trigonal ordered Cd<sub>0.5</sub>Zn<sub>0.5</sub>O (space group P3m1), P = 10 GPa
functional: r²SCAN+D3(BJ)
calculated E<sub>g</sub>: 0.38 eV

monoclinic Sc<sub>5</sub>InYN<sub>7</sub> (space group Cm), (001)-plane biaxial strain: -2%
functional: PET-OMAD-S (machine-learned potential)
strain energy per atom: 12.76 meV per atom
mean in-plane normal stress in the tension-positive convention: -8.952 GPa

orthorhombic WTiTaC<sub>3</sub> (space group Imm2)
functional: LDA
calculated E<sub>g</sub>: 0.00 eV

YTe<sub>2</sub>I<sub>2</sub>, nanosheet
functional: r2SCAN
remark: without LO-TO splitting
highest-frequency Γ mode without LO–TO splitting: 233 cm^-1

hexagonal ordered GaSe<sub>0.5</sub>S<sub>0.5</sub> (space group P-6m2)
functional: PBE+D3(BJ)
polycrystalline shear modulus in the Voigt-Reuss-Hill approximation: 19.90 GPa
VRH Young's modulus: 49.56 GPa
elastic stiffness coefficient c<sub>11</sub>: 100.8 GPa
elastic stiffness coefficient c<sub>12</sub>: 25.77 GPa
elastic stiffness coefficient c<sub>13</sub>: 9.82 GPa

trigonal PbAg<sub>2</sub>AsI (space group P3m1), (0001)-plane biaxial strain: -1.5%
functional: PBE+D3
mean atomic volume: 27.6 Å^3/atom

Al4SbAs3 (space group P-43m)
functional: PBEsol
mean atomic volume: 24.4 Å^3/atom

Ti<sub>3</sub>C<sub>2</sub>Si MAX phase
functional: PET-OMat-S (machine-learned potential)
mean atomic volume: 12.1 Å^3/atom
measured: volume = 12.06 Å³/atom (diffraction)

MnPS3 (space group C2/m), +2.25% uniaxial strain along [010], other dimensions held
functional: r²SCAN+rVV10
calculated E<sub>g</sub>: 1.97 eV
measured: unstrained MnPS3 (layered MPS3 structure, C2/m): band gap = 2.94 eV (5 K, optical)

monoclinic VTiNb<sub>2</sub>O<sub>8</sub> (space group Cm), -2.4% (001) biaxial strain, out-of-plane dimension fixed
functional: PBE
near-Fermi-level density of states (DOS, window half-width ≈ 0.4 eV): 0.350 states/eV per atom
spin polarisation near the Fermi level: 67.99 %
largest single-site spin moment (m<sub>max</sub>): 1.550 μ_B

Cu3GeO4 (space group Cm)
functional: vdW-DF-cx
near-Fermi-level density of states (DOS, window half-width ≈ 0.2 eV): 0.826 states/eV per atom
largest single-site spin moment (m<sub>max</sub>): 0.000 μ_B

CuCoNi2 (space group P-6m2)
functional: PBEsol
intraband plasma energy for polarisation parallel to the c axis: 6.023 eV
direction-averaged ρλ: 5.835 10⁻¹⁶ Ω m²
(ρλ)_ab: 5.546 10⁻¹⁶ Ω m²
ρ<sub>0</sub> × λ (∥ c): 6.514 10⁻¹⁶ Ω m²

cubic BiNbSnNaO<sub>6</sub> (space group F-43m)
functional: LDA
near-Fermi-level density of states (DOS, window half-width ≈ 0.2 eV): 0.178 states/eV per atom

tetragonal MnZnO<sub>2</sub> (space group P4mm)
functional: rev-vdW-DF2
magnetic moment: 0.94 Bohr magnetons per atom

ordered SnS0.25Se0.25Te1.5 (space group Pm)
functional: rev-vdW-DF2
remark: doubtful: the cells may differ in a second way, such as a distortion that only some of them made, so their differences needn't come from the stated change
near-Fermi-level density of states (DOS, window half-width ≈ 0.4 eV): 0.410 states/eV per atom

cubic TiSnBa<sub>2</sub>O<sub>6</sub> (space group Fm-3m)
functional: PBE0
calculated E<sub>g</sub>: 4.98 eV

SnSe<sub>2</sub>, nanosheet, uniaxial ΔL/L<sub>0</sub> = -1.2% along the in-plane direction orthogonal to a shortest lattice vector
functional: WC
E<sub>vac</sub> − E<sub>VBM</sub>: 5.91 eV

monoclinic Al<sub>2</sub>GaB<sub>3</sub>N<sub>6</sub> (space group Cm), under uniaxial strain of +1.5% in the [010] direction, other dimensions fixed
functional: vdW-DF-C09
strain energy per atom: 3.904 meV per atom
σ (uniaxial, tension positive): 9.139 GPa

cubic HfSiO<sub>4</sub> (space group F-43m)
functional: PBE+U
calculated minimum direct band gap: 4.712 eV

tetragonal WHfS<sub>4</sub> (space group P-4m2)
functional: PBE
mean atomic volume: 18.7 Å^3/atom

tetragonal CuInF<sub>2</sub>Cl<sub>2</sub> (space group P4mm)
functional: vdW-DF-cx
near-Fermi-level density of states (DOS, window half-width ≈ 0.2 eV): 0.211 states/eV per atom

trigonal HgCd<sub>2</sub>F<sub>6</sub> (space group P-3m1), (0001)-plane biaxial strain: -1.5%
functional: PBEsol
effective mass of electrons: 0.38 m₀

Sr2SnMnO6 (space group P4/mmm)
functional: PBE
remark: not the ground state
calculated E<sub>g</sub>: 0.00 eV

monoclinic ordered Hf<sub>0.5</sub>Ti<sub>0.5</sub>O<sub>2</sub> (space group Pc)
functional: SevenNet-l3i5 (machine-learned potential)
mean atomic volume: 11.0 Å^3/atom